DFT results

Co3V3O8 (R-3m) by DFT (r2SCAN) → formation energy from the elements -2.0 eV/atom
tetragonal yttrium oxychloride by r2SCAN+rVV10 → formation energy from the elements -3.5 eV/atom [experimental value: formation enthalpy = -1005 kJ/mol, or -3.472 eV/atom (powder, 298 K, solution calorimetry in 4 N HCl)]
Eu2Pd5Cu (P4/mmm) by DFT (r2SCAN) → formation energy from the elements -0.5 eV/atom
SrBi2O6 (P-31m) by DFT (r2SCAN) → formation energy from the elements -1.5 eV/atom
BaPdCl4 (Pbcn) by r2SCAN+rVV10 → formation energy from the elements -1.9 eV/atom
GaAlSi2O6 (P1) by DFT (r2SCAN) → formation energy from the elements -2.7 eV/atom
BaPbGa2S6 (P1) by DFT (r2SCAN) → formation energy from the elements -1.0 eV/atom
CuCo4O5 (C2/m) by r2SCAN+U → formation energy from the elements -1.1 eV/atom
rhombohedral rubidium germanium bromide (R3m) by DFT (r2SCAN) → formation energy from the elements -1.2 eV/atom
indium(I) chloride (InCl) (P4/nmm) by DFT (r2SCAN) → formation energy from the elements -1.0 eV/atom [experimental value: InCl (cubic, P213): formation enthalpy = -186.2 kJ/mol (298 K)]
Cu3InSnSe5 (Cm) by r2SCAN+rVV10 → formation energy from the elements -0.4 eV/atom
bismuth(III) oxide (Bi2O3) (R-3c), without spin polarization by DFT (r2SCAN) → formation energy from the elements -1.2 eV/atom [experimental value: Bi2O3 (P21/c): formation enthalpy = -577 kJ/mol, or -1.196 eV/atom (298 K)]
Cu3MoO6 (P1) by DFT (r2SCAN) → formation energy from the elements -1.2 eV/atom
Na3Mo4O13 (Fmm2) by DFT (r2SCAN) → formation energy from the elements -2.1 eV/atom
Zr2GeSi (P21/m) by DFT (PBE) → formation energy from the elements -0.9 eV/atom
LiMgAlH6 (P21) by DFT (r2SCAN) → formation energy from the elements -0.2 eV/atom [experimental value: LiMgAlH6 (P321): formation enthalpy = -186.4 kJ/mol]
InPS4 (I-4) by r2SCAN+rVV10 → formation energy from the elements -0.5 eV/atom
CsHgCl3 (P4/mbm) by hybrid DFT (HSE06) → formation energy from the elements -1.3 eV/atom
RhAl (P213) by DFT (r2SCAN) → formation energy from the elements -1.0 eV/atom [experimental value: RhAl (Pm-3m): formation enthalpy = -212.7 kJ/mol, or -1.102 eV/atom (powder, direct synthesis calorimetry)]
KPS (K2S2O8) (P-1) by DFT (r2SCAN) → formation energy from the elements -1.6 eV/atom [experimental value: formation enthalpy = -1916.1 kJ/mol (298 K)]
BeInAlS4 (Pnma) by DFT (r2SCAN) → formation energy from the elements -1.1 eV/atom
SnSiO3(SeO4) (P1) by r2SCANh → formation energy from the elements -1.6 eV/atom
Zr2Ir2Si (C2/m) by DFT (PBE) → formation energy from the elements -0.9 eV/atom
Lu2Ag2Al (P4/mbm) by DFT (r2SCAN) → formation energy from the elements -0.3 eV/atom
Mn4CuZnAl2 (P4/mmm) by DFT (r2SCAN) → formation energy from the elements -0.1 eV/atom
Li2SnSe2 (P-3m1) by HSEsol → formation energy from the elements -1.0 eV/atom
Ga8O11 (P21/m) by DFT (r2SCAN) → formation energy from the elements -2.0 eV/atom
Ni2PdF6 (P-31m) by r2SCAN+rVV10 → formation energy from the elements -2.0 eV/atom
Li4Sr3Ge2N6 (C2/m) by DFT (r2SCAN) → formation energy from the elements -0.7 eV/atom
Eu2H2Se (P-3m1) by DFT (PBE) → formation energy from the elements -1.1 eV/atom
Zr2Ir2Sn (P4/mbm) by DFT (PBE) → formation energy from the elements -0.8 eV/atom
ZnFeO2 (P-4m2) by r2SCAN+U → formation energy from the elements -1.5 eV/atom